DFT results

C16H6F4N2O2 in P2_1/c, #14, under 6 GPa pressure by optPBE-vdW -> volume 8.6 Å³/atom; vs experiment: C16H6F4N2O2 (P21/c) at ambient pressure: volume = 10.29 Å³/atom (100 K, diffraction)
Cu2CdSiS3Se in Cm, #8 by r2SCAN meta-GGA -> lattice constant a 7.825 Å, lattice constant b 7.810 Å, lattice constant c 6.472 Å, density 4.625 g/cm³, mean distance to the nearest neighbour 2.252 Å, β of the conventional cell 126.5 °
HfMn2As2 in I4/mmm, #139, under biaxial strain of +1% in the (110) plane, other dimensions fixed by PET-OMat-S (machine-learned potential) -> energy relative to the unstrained cell 3.423 meV/atom, mean in-plane stress, positive in tension 3.466 GPa
In6Al2Sb3As5 in R3m, #160, under 2 GPa pressure by GGA-PBEsol -> computed band gap 0.00 eV
CrRh2Ni9 in P4/mmm, #123 by PBEsol+DMFT -> computed band gap 0.00 eV
ZrVW in Imma, #74 by PET-MAD-S 1.6 (machine-learned potential) -> volume 17.6 Å³/atom
Zr2N2O in C2/m, #12, under biaxial strain of +3% in the (100) plane, other dimensions fixed by r2SCAN meta-GGA -> mean in-plane stress, positive in tension 13.76 GPa
CaGa4O7 in C2/c, #15, uniaxial strain ε = +1.6% along [100] by GGA-PBEsol -> energy relative to the unstrained cell 0.892 meV/atom, uniaxial stress, positive in tension 1.458 GPa
BePb3S4 in P-43m, #215 by vdW-DF2 -> density of states within about 0.2 eV of the Fermi level 0.106 states/eV per atom
TlBiCl6 in R-3m, #166 by HSE06 hybrid DFT -> energy of formation -0.64 eV/atom
KTlO in C2/m, #12, uniaxial strain ε = -3.6% along [010] by TASK -> mean electron mass 0.51 m_e
Ba6SnO8 in Fm-3m, #225, cell parameters taken from Sr6SnO8 by SevenNet-0 (machine-learned potential) -> bulk modulus 160 GPa
Co7Si in Fm-3m, #225 by BEEF-vdW -> volume 10.9 Å³/atom
NbV3 in P4/nmm, #129 by r2SCAN meta-GGA -> volume 14.5 Å³/atom
SnBi2O6 in P-31m, #162, under 7.5 GPa pressure by r2SCAN meta-GGA -> lattice constant a 5.609 Å, lattice constant c 4.355 Å, density 8.854 g/cm³, mean distance to the nearest neighbour 2.110 Å, mean distance from the Sn site to its 6 nearest neighbours 2.079 Å
Nb2Co3Ag2 in R3m, #160 by GGA-PBEsol -> volume 14.3 Å³/atom